Calculated properties

GGA-PBEsol run on GeBiSbS4, 2D sheet (remark: doubtful) finished: ionization potential = 5.91 eV
HSE06@PBE run on ZnCd3TeSSe2 [Pm], superlattice with a 1 + 1 repeat (remark: doubtful: the cells may differ in a second way, such as a distortion that only some of them made, so their differences needn't come from the stated change) finished: theoretical band-gap energy = 1.60 eV
PBEsol+D3 run on InTe (indium(II) telluride), 2D sheet, parallel bilayer, Te-on-Te stacking finished: ionization potential = 5.20 eV
HSE06@PBE run on SnSe2 (tin(IV) selenide), 2D sheet, untwisted bilayer, Se over a subsurface Se site of the other layer finished: ionization potential = 6.37 eV
rSCAN run on ZrS2 (zirconium(IV) sulfide), 2D sheet, 2L, θ = 180°, S atop Zr finished: electron affinity χ = 5.43 eV
MS2 run on CoTe2 (cobalt ditelluride), 2D sheet, parallel bilayer, Te-on-Co stacking finished: work function = 5.24 eV
rev-vdW-DF2 run on MoSe2 (molybdenum(IV) selenide), 2D sheet finished: electron affinity χ = 4.03 eV
DFT-LDA run on MoSTe, 2D sheet, 2L, θ = 180°, S atop Te (remark: doubtful) finished: work function = 3.52 eV
PBE+D3 run on InGaSbBi [P3m1], 3 + 3 superlattice (remark: doubtful: it includes the strain energy of another functional's geometry) finished: ΔEf = -0.03 eV per atom
PET-MAD-S 1.6 (machine-learned potential) run on ordered GaSb0.5As0.5 [P-4m2], superlattice with a 3 + 3 repeat finished: bulk modulus = 56 GPa
GGA-PBEsol run on GaAlPAs [Pmm2], superlattice with a 1 + 1 repeat finished: crystallographic density Dx = 3.910 g cm⁻³, mean nearest-neighbour distance = 2.394 Å, lattice parameter a = 3.933 Å, unit cell dimension b = 3.935 Å, c = 5.560 Å, Ga–neighbour distance averaged over the 4 closest atoms = 2.408 Å
GGA-PBEsol run on SnTiZrHfO8 [P2], superlattice with a 1 + 1 repeat (remark: doubtful) finished: hole effective mass (harmonic mean over directions) = 7.001 m0
SCAN run on GaSc2N3 [I4/mmm] (remark: doubtful: it includes the strain energy of another functional's geometry) finished: ΔEf = -1.48 eV per atom
PET-OMAD-S (machine-learned potential) run on MoWO6 [P21/m], 2 + 2 superlattice finished: average volume per atom = 13.9 A^3/atom
DFT-LDA run on GaY3C [Pm-3m] finished: ΔEf = -0.51 eV per atom
GGA-PBE run on half-Heusler BiPtDy finished: maximum local spin moment = 4.666 μB
vdW-DF-cx run on orthorhombic NiGe [Pnma] finished: average volume per atom = 13.4 A^3/atom [observed: volume = 13.40 Å³/atom (diffraction)]
optB88-vdW run on WSeS (tungsten sulfide selenide) [P-3m1], superlattice with a 2 + 2 repeat finished: average volume per atom = 19.9 A^3/atom
rVV10 run on WSeTe, 2D sheet, parallel bilayer, Te-on-W stacking (remark: doubtful) finished: electron affinity χ = 4.71 eV
PET-OMAD-S (machine-learned potential) run on LiNaAs2Se4 [Cm], superlattice with a 2 + 2 repeat finished: ΔEf = -0.51 eV per atom
HSEsol run on PtSe2 (platinum(IV) selenide), 2D sheet, untwisted bilayer, Se over a subsurface Se site of the other layer finished: ionization potential = 5.25 eV
r²SCAN run on InS (indium(II) sulfide), 2D sheet finished: ionization potential = 6.70 eV
GGA-PBEsol run on LiBiTiSnO6 [R3], 2 + 2 superlattice finished: ΔEf = -2.05 eV per atom
DFT-LDA run on PtSTe [P3m1] (remark: doubtful: it includes the strain energy of another functional's geometry) finished: ΔEf = -0.45 eV per atom
rigid-ion Morse (force field) run on rutile SnO2 [P42/mnm] finished: average volume per atom = 12.0 A^3/atom [observed: volume = 11.92 Å³/atom (diffraction)]
rSCAN run on InTaSeS [Pmm2], superlattice with a 1 + 1 repeat finished: density of states within about 0.4 eV of the Fermi energy = 0.345 states/eV per atom
SevenNet-0 (machine-learned potential) run on AlInScN3 [P3m1] finished: ΔEf = -0.86 eV per atom
GGA-PBEsol run on Ti2ZrHfO8 [P2], superlattice with a 1 + 1 repeat finished: Hf–neighbour distance averaged over the 6 closest atoms = 2.070 Å, Zr–neighbour distance averaged over the 6 closest atoms = 2.092 Å
PET-OMat-S (machine-learned potential) run on WTaCN [P3m1], superlattice with a 3 + 3 repeat finished: average volume per atom = 13.1 A^3/atom
WC run on L10 PtCo [P4/mmm], superlattice with a 1 + 1 repeat finished: density of states within about 0.4 eV of the Fermi energy = 1.171 states/eV per atom, DOS spin polarization near EF = -63.55 %, maximum local spin moment = 2.001 μB [observed: PtCo (P4/mmm): ordered moment = 1.7 μB (for Co, on a powder)]
DFT-LDA run on HfTiGe2Si2 [P2], 2 + 2 superlattice finished: density of states within about 0.4 eV of the Fermi energy = 0.349 states/eV per atom
PET-OMat-S (machine-learned potential) run on InGaNAs [P3m1] finished: bulk modulus = 67 GPa